DFT results

r2SCAN-L run on Sb2Te3 (R-3c, #167) finished: ΔEf = -0.01 eV/atom [experiment: Sb2Te3 (rhombohedral, R-3m): formation enthalpy = -56.5 kJ/mol (298 K)]
DFT (LDA) run on Zn2CsI5 (C2, #5) (remark: doubtful: it includes the strain energy of another functional's geometry) finished: ΔEf = -1.09 eV/atom
rSCAN run on Al3NiMn2 (P4/mmm, #123) finished: electronic DOS in a window of about ±0.2 eV centered on the Fermi energy = 0.440 states/eV per atom, spin polarization near the Fermi level = -12.39 %, highest spin moment of any atom = 2.884 Bohr magnetons
SevenNet-0 (machine-learned potential) run on SrSiOSe2 (P2_12_12_1, #19) finished: V/N = 24.5 Å3/atom
DFT-r2SCAN run on Ni5IrWTa (Amm2, #38) finished: electronic DOS in a window of about ±0.2 eV centered on the Fermi energy = 0.632 states/eV per atom, modulus of rigidity (Hill average) = 105.7 GPa, Hill-averaged Young's modulus = 280.7 GPa, Poisson's ratio (Hill) = 0.328, polycrystalline P-wave velocity = 5.373 km s⁻¹, transverse wave speed cT in a polycrystalline solid = 2.721 km s⁻¹
MACE-MPA-0 (machine-learned potential) run on Mg2CdHg3O6 (C2/m) finished: modulus of rigidity (Hill average) = 24.94 GPa, Hill-averaged Young's modulus = 68.25 GPa, Poisson's ratio (Hill) = 0.369, polycrystalline P-wave velocity = 3.892 km s⁻¹, transverse wave speed cT in a polycrystalline solid = 1.776 km s⁻¹, Debye temperature from elastic constants = 241.5 K
DFT-r2SCAN run on CuNiPTe2 (Cmc2_1, #36), same cell size and shape as PtCuPTe2 finished: electronic DOS in a window of about ±0.2 eV centered on the Fermi energy = 0.468 states/eV per atom
DFT-r2SCAN run on MgGeS2 (P4/mmm) finished: bulk modulus B0 = 74 GPa
r2SCAN+rVV10 run on WSn2S6 (C2/m), +1% uniaxial strain along [010] finished: electronic DOS in a window of about ±0.2 eV centered on the Fermi energy = 0.455 states/eV per atom, E(ε) − E(0) = 0.619 meV per atom, uniaxial tensile stress (negative in compression) = 1.098 GPa
r2SCAN+D4 run on C8H4N2S2 (P2_1/c, #14), at 3 GPa finished: V/N = 10.1 Å3/atom [experiment: C8H4N2S2 (P21/c) at ambient pressure: volume = 11.69 Å³/atom (153 K, diffraction)]
r2SCAN+D3(BJ) run on NaF5 (I4_1/amd, #141) (remark: doubtful: it includes the strain energy of another functional's geometry) finished: ΔEf = -0.86 eV/atom
DFT (LDA) run on Zn3Hg2MgS6 (Cm, #8) finished: electron effective mass m* = 0.13 m₀
DFT-PBEsol run on Co2AuAl4 (Imm2) finished: ΔEf = -0.28 eV/atom
DFT-HSE06 run on CdPb2I6 (P-31m, #162) finished: calculated direct band gap = 3.221 eV
SG4 run on CdHg5S2Te4 (P3m1) (remark: without LO-TO splitting) finished: maximum zone-center phonon frequency (no LO-TO splitting) = 257 cm^-1
PET-OMat-S (machine-learned potential) run on Sn4Cd2S3Te3 (P3m1) finished: minimum optical phonon frequency ω_min at the Γ point (imaginary modes negative) = -53.60 cm^-1
TM run on Sc5Tl3 (P4/mmm) finished: electronic DOS in a window of about ±0.2 eV centered on the Fermi energy = 1.183 states/eV per atom
DFT-PBEsol run on ZnCd2Sb2 (P3m1, #156), same cell size and shape as Mg2ZnSb2 finished: electronic DOS in a window of about ±0.2 eV centered on the Fermi energy = 0.329 states/eV per atom
PET-MAD-S 1.6 (machine-learned potential) run on Ga2B2As3Sb (P3m1, #156), +2% (10-10) biaxial strain finished: V/N = 19.8 Å3/atom
r2SCAN+rVV10 run on Re2Sn2S3Te5 (P3m1, #156) finished: electronic DOS in a window of about ±0.4 eV centered on the Fermi energy = 0.624 states/eV per atom
r2SCAN-L run on Pt4YBa (F-43m, #216) finished: electronic DOS in a window of about ±0.2 eV centered on the Fermi energy = 0.723 states/eV per atom
DFT-PBEsol run on Ga2SiO5 (Cmcm, #63) finished: absorption edge at α = 10 μm⁻¹ = 4.753 eV, R(589 nm) = 10.65 %, refractive index at 589 nm = 1.969, k at 589 nm = 0.000, refractive index at 193 nm = 2.260, k at 193 nm = 0.437
SCAN+rVV10 run on thoreaulite (SnTa2O6), -4.5% (010) biaxial strain finished: calculated electronic band gap = 2.17 eV
DFT-r2SCAN run on GeSi3 (P-4m2) finished: modulus of rigidity (Hill average) = 66.33 GPa, Hill-averaged Young's modulus = 160.1 GPa, elastic modulus C11 = 188.2 GPa, elastic modulus C12 = 28.23 GPa, elastic modulus C13 = 57.28 GPa